Computed values

| Compound | Symmetry | Case | Functional | Remark | Result | measured |
|---|---|---|---|---|---|---|
| Sn₇Ge₃ | No. 1 | - | r²SCAN | - | atomic volume 31 A^3/atom | - |
| ZrTiGe₂N₅ | No. 187 | - | r²SCAN | - | atomic volume 12 A^3/atom | - |
| SiSe₂ | No. 137 | non-spin-polarized | r²SCAN+rVV10 | - | E_f -0.4 eV atom⁻¹ | SiSe2 (Ibam): formation enthalpy = -180 kJ/mol (298 K, thermochemical tables) |
| BaAl₂O(BO₃)₂ | No. 155 | - | diffusion Monte Carlo on cohesion (with LDA's fixed nodes, against r²SCAN+rVV10) | - | cohesive energy correction ΔE_coh from diffusion quantum Monte Carlo -0.16 eV atom⁻¹ | - |
| Gd₂SnO₅ | No. 19 | - | r²SCAN+rVV10 | - | calculated bandgap 3.6 eV | - |
| Zr₂I₃Br | No. 31 | - | r²SCAN+rVV10 | - | shear modulus 13 GPa; modulus of elasticity 34 GPa | - |
| V₂Pd₅Cu | No. 123 | - | r²SCAN | - | total magnetic moment per atom 0.0 μ_B/atom | - |
| WC-type VN | - | - | r²SCAN | - | shear modulus 278.9 GPa; modulus of elasticity 664 GPa | VN (Fm-3m): shear modulus = 159 GPa (isotropic average); VN (NaCl type, Fm-3m): Young's modulus = 357 GPa |
| TiNiGe | No. 156 | (0001) slab, alternative termination, non-spin-polarized | r²SCAN | - | surface energy per unit area 2.0 J m-2 | - |
| HfN | P63/mmc | - | r²SCAN | - | shear modulus 171 GPa; modulus of elasticity 426 GPa | HfN (cubic, Fm-3m): shear modulus = 202 GPa; HfN (fcc, Fm-3m): Young's modulus = 530 GPa |
| CuFeRu₂O₆ | No. 12 | - | r²SCAN+U | - | atomic volume 11 A^3/atom | - |
| sapphire (Al₂O₃) | - | (01-12) slab | r²SCAN+rVV10 | - | surface energy per unit area 2.2 J m-2 | Al2O3 (R-3c): mean surface energy = 1 J/m² (from equilibrium with liquid nickel, sessile drop) |
| Mg₃SbN | No. 166 | - | r²SCAN | - | E_f -0.7 eV atom⁻¹ | - |
| SnSiF | No. 2 | - | r²SCAN+rVV10 | - | total magnetic moment per atom 0.0 μ_B/atom | - |
| Sr₃Si₂O₇ | No. 139 | - | r²SCAN | - | total magnetic moment per atom 0.0 μ_B/atom | - |
| FeSn2Ge | P-3m1 | - | r²SCAN | - | atomic volume 26 A^3/atom | - |
| Bi2GeSe5 | P21/c | - | r²SCAN+rVV10 | - | density 6.13 g/cm^3; formation energy ΔE_cp relative to the most competing phases 90 meV/atom; E_coh 3.13 eV atom⁻¹ | - |
| MnO | P42/mnm | - | HSE06 | - | calculated bandgap 1.9 eV | MnO (manganosite, Fm-3m): band gap = 3.6 eV |
| V3Sn | Cmcm | - | r²SCAN | the magnetic order is undecided | total magnetic moment per atom 0.0 μ_B/atom | - |
| Ru₃O₄ | No. 2 | - | r²SCAN | - | maximum local magnetic moment 0.77 μ_B; saturation magnetization 0.01 T; absolute spin polarisation at the Fermi level 5 % | - |
| Hf₈C₂N₃ | No. 12 | - | r²SCAN | - | atomic volume 15 A^3/atom | - |
| Cu₄TeSe₅ | No. 59 | - | PBEsol+DMFT at 600 K with a fixed double counting, paramagnetic | - | DMFT-calculated electronic gap of the paramagnet 0.0 eV; DMFT mass enhancement 1.00 | - |
| NaFe₄N₄ | No. 164 | (10-11) slab | r²SCAN | - | work function Φ 4.2 eV | - |
| VO | No. 194 | - | HSE06 | - | atomic volume 10 A^3/atom | VO (Fm-3m): volume = 8.57 Å³/atom (diffraction) |
| Ti₂RuAl | No. 225 | - | PBEsol | - | density 6.24 g/cm^3; formation energy ΔE_cp relative to the most competing phases 151 meV/atom; D(E_F) 0.99 per eV per atom | - |
| Co3ZrO5 | P21/c | - | r²SCAN+U | - | total magnetic moment per atom 0.0 μ_B/atom | - |
| AuAlP₂ | No. 138 | non-spin-polarized | r²SCAN+rVV10 | - | E_f -0.3 eV atom⁻¹ | - |
| Ti₂MoFe₆ | No. 141 | - | r²SCAN | - | bulk modulus K 163 GPa | - |
| SrP₃ | No. 12 | (0 0 1) slab | r²SCAN | - | ionisation energy 2.3 eV | - |
| Y₂PtGe | No. 11 | - | r²SCAN | - | total magnetic moment per atom 0.0 μ_B/atom | - |
| YCu₂O₄ | No. 15 | - | HSE06 | - | E_f -1.7 eV atom⁻¹ | - |
| Cr₅Ge | No. 15 | - | r²SCAN | - | density 6.80 g/cm^3; formation energy ΔE_cp relative to the most competing phases 28 meV/atom; E_coh 3.53 eV atom⁻¹; D(E_F) 0.51 per eV per atom | - |